LaZn2 [P6/mmm], at 3 GPa
functional: CHGNet 0.3.0 (machine-learned potential)
remark: doubtful: it relaxed to a cell whose proportions differ from the given one's by over 8%
atomic volume: 22.1 Å³/atom
expt.: LaZn2 (Imma) at ambient pressure: volume 23.00 Å³/atom (diffraction)

CuAgCr2Ti2S8 [Imm2], +3% uniaxial strain along [100]
functional: LDA
highest spin moment of any atom: 2.597 Bohr magnetons